Calculated properties

Compound  Symmetry  Case  Theory  Remark  Volume [A^3/atom]  experiment
Co5 Pd3  #160  under 5 GPa pressure  PET-OMat-S (machine-learned potential)  -  12  -
NbAl8  I4/mmm  -  DFT-PBEsol  -  16  -
Au2 In3 Sn2  #107  -  DFT-PBEsol  -  23  -
Ti3Ru2Fe  P4/mmm  at 12 GPa  MACE-MPA-0 (machine-learned potential)  -  13  -
Y2NiAl4Ge2  I4/mmm  -3.6% biaxial strain in the (110) plane  DFT-PBEsol  -  17  -
Ca1 O6 Pb1 Sn2  #123  -  AM05  -  14  -
ordered Ga$_{0.2}$Al$_{0.8}$P$_{0.8}$As$_{0.2}$  #160  -  TM  -  21  -
Ag3 Cu4 Ru1  #10  -  DFT-r2SCAN  -  14  -
MoNi3Co2  P-6m2  -  mBEEF  -  11  -
C2 Hf1 V2  #166  uniaxially strained by -1.5% along [11$\bar{2}$0]  DFT-r2SCAN  -  11  -
antifluorite dipotassium hexachlororhenate  -  uniaxially strained by -1.5% along [001]  MACE-MPA-0 (machine-learned potential)  not the ground state  29  unstrained K2ReCl6 (Fm-3m): volume = 26.64 Å³/atom (diffraction)
As2 Bi1 La4 Sb1  #10  -  PET-OMAD-S (machine-learned potential)  -  32  -
Hg2 Pb3 S4 Te1  #44  -  DFT-PBEsol  doubtful: it relaxed to a cell whose proportions differ from the given one's by over 8%  33  -
silicon monophosphide  #164  -  DFT (LDA)  -  19  SiP (Cmc21): volume = 20.64 Å³/atom (293 K, diffraction)
NaCl-type mercury(II) selenide  -  -  DFT-PBEsol  -  23  HgSe (F-43m): volume = 28.15 Å³/atom (diffraction)
HfPt2  I4/mmm  -  DFT-HSE06  -  17  -